Calculated properties

BiSbSTe2 [R3m]
functional: MS2
remark: doubtful: it includes the strain energy of another functional's geometry
formation energy: -0.15 eV per atom

W2CoAl5 [P4/mmm]
functional: DFT (PBEsol)
density of states within about 0.4 eV of the Fermi level: 0.486 states/eV per atom
spin polarisation near the Fermi level: -41.44 %
largest spin moment on one atom: 1.248 μB

Ga2InN3 [P-3m1], neutral point defect F_i, 24-atom supercell
functional: DFT (PBE)
theoretical widest gap near the Fermi level: 1.064 eV
theoretical gap between filled and empty levels: 0.000 eV

NbWHfTiO8 [Pm]
functional: DFT (LDA)
density of states within about 0.4 eV of the Fermi level: 0.402 states/eV per atom
energy of mixing from NbWTi2O8 and NbWHf2O8 in the Pm structure: 4.493 meV/atom

SrMgScCd [P4mm], (1 1 0)-oriented surface, film thickness 7.8 Å
functional: DFT (LDA)
surface energy: 0.82 J/m²

LiCa4GaAs4 [Cm], (0 1 0)-oriented surface, film thickness 4.2 Å
functional: DFT (PBE)
surface energy: 0.65 J/m²

Ge3Si5 [Cm]
functional: PBE0
theoretical band gap: 1.84 eV

CsAg3S2 [C2/m]
functional: DFT (PBEsol)
lattice constant a: 15.82 Å
lattice constant b: 4.247 Å
lattice constant c: 8.972 Å
density: 6.230 g/cm³
mean distance to the nearest neighbour: 2.645 Å
β of the conventional cell: 112.9 °
experimental value: a = 16.175, b = 4.325, c = 8.98 Å (Guinier powder X-ray diffraction, on the paper's own axes)

TiSiCO6 [P2]
functional: SevenNet-l3i5 (machine-learned potential)
volume: 13.5 Å³ per atom

Nb4VSe8 [P63/mmc], point defect I_Se (3-fold site), sublattice concentration 1/16
functional: hybrid DFT (HSE06)
net spin moment of the cell: 3.828 μB
largest spin moment on one atom: 1.993 μB

Cd3SSeTe [Cm], (0 1 0)-oriented surface, film thickness 8.8 Å
functional: DFT (PBE)
surface energy: 0.24 J/m²

Mg2ZnO3 [P-3m1], (10-10)-oriented surface, film thickness 10.3 Å
functional: DFT (LDA)
remark: doubtful: the gap is so narrow that the bands may be crossed or inverted
theoretical smallest direct gap: 0.026 eV